Simulation summary

With r²SCAN, we obtain for orthorhombic Pd3Bi2 intermetallic in Cmcm an atomic volume of 20.9 A^3/atom. With r²SCAN, we obtain for cubic V7W intermetallic in Im-3m an atomic volume of 13.6 A^3/atom. With r²SCAN+rVV10, we obtain for chalcopyrite copper gallium sulfide an atomic volume of 18.4 A^3/atom. Measurements on it find a volume of 18.75 Å³/atom (diffraction). With r²SCAN, we obtain for tetragonal scandium tantalum carbide ScTa4C4 in I4/m an atomic volume of 12.5 A^3/atom. Calculations on rhombohedral zinc hafnium oxide ZnHfO3 in R-3 with PBE0 yield an atomic volume of 11.6 A^3/atom. Calculations on theta-aluminum oxide with r²SCAN+rVV10 yield an atomic volume of 9.3 A^3/atom. In the lab, Al2O3 (C2/m) shows a volume of 9.37 Å³/atom (diffraction). With r²SCAN, we obtain for HgGa4P4Se in R3m an atomic volume of 21.7 A^3/atom. Calculations on rhombohedral manganese indium aluminum sulfide MnInAlS4 in R3m with r²SCAN+rVV10 yield an atomic volume of 21.9 A^3/atom.